[DD-RSH-CAM] CsCl-type BaSe: theoretical band gap = 2.3 eV; vs expt.: BaSe (phase not stated): band gap 3.42 eV (2 K, indirect, X-Γ)
[DFT-LDA] Ta2Nb7 [C2/m], at 4 GPa: theoretical band gap = 0.0 eV
[GGA-PBEsol] CdPb4S4Se [#160], +2.25% [11-20] uniaxial strain, lateral dimensions fixed: theoretical band gap = 0.4 eV
[HSE] sodium copper zirconium sulfide NaCuZrS3 [#63]: theoretical band gap = 1.4 eV; vs expt.: band gap 1.4 eV (powder, diffuse reflectance)
[v2-sregTM] bismuth vanadium fluoride BiVF6 [#225]: theoretical band gap = 0.0 eV
[mBEEF] intermetallic Al4Ru5 [#139]: theoretical band gap = 0.0 eV
[CAM-B3LYP] cesium potassium iodide CsK2I3 [#164]: theoretical band gap = 7.5 eV
[HSE] Sc2PbSb [Cmcm]: theoretical band gap = 0.0 eV
[r²SCAN] Bi2Sb2Se3Te3 [Imm2]: theoretical band gap = 0.0 eV
[revPBE0] ordered Al0.8In0.2P0.4Sb0.6 [#44]: theoretical band gap = 2.1 eV
[PBEsol+DMFT] AgFe2SbTe4 [Aem2], -2.4% biaxial strain in the (001) plane: theoretical band gap = 0.0 eV
[DFT-LDA] La2Pd4Al3Si [P-4m2]: theoretical band gap = 0.0 eV
[BEEF-vdW] intermetallic Ti5NbIr6 [#71], in the Ti5NbCo6 lattice: theoretical band gap = 0.0 eV
[GW (G0W0@PBE)] ordered Mg0.5Zn0.5O [#59]: theoretical band gap = 4.3 eV; vs expt.: Mg0.5Zn0.5O (alloy): band gap 4.5 eV (film)
[GAM] 84R-SiC: theoretical band gap = 2.5 eV; vs expt.: SiC (α (mainly 6H), P63mc): band gap 2.86 eV (298 K)
[TPSSh] Lu2S2Te [#71], in the Y2S2Te lattice: theoretical band gap = 2.6 eV
[HSE] zinc aluminum oxide ZnAl2O4 [#111]: theoretical band gap = 5.0 eV
[r²SCAN] Li2CdSTe [#156], ε_biax = +1.5% in the (0001) plane: theoretical band gap = 2.2 eV
[r²SCAN] ordered CuIn0.5Al0.5S0.5Se1.5 [#1]: theoretical band gap = 0.8 eV
[DFT-LDA] titanium nickel germanide TiNi3Ge2 [#194], uniaxial strain ε = -1.6% along [0001]: theoretical band gap = 0.0 eV
[GW (G0W0@r2SCAN)] ordered Ga0.2Al0.8As0.2Sb0.8 [#44]: theoretical band gap = 1.6 eV
[HSE] AlO [Imm2], -1% biaxial strain in the (010) plane: theoretical band gap = 3.1 eV
[HSE] ordered Rb0.4Na0.6Br [#12], uniaxial strain ε = -1% along [001]: theoretical band gap = 5.2 eV
[r2SCAN+D3(BJ)] C2H8ClNOGe [#2], 3 GPa: theoretical band gap = 4.5 eV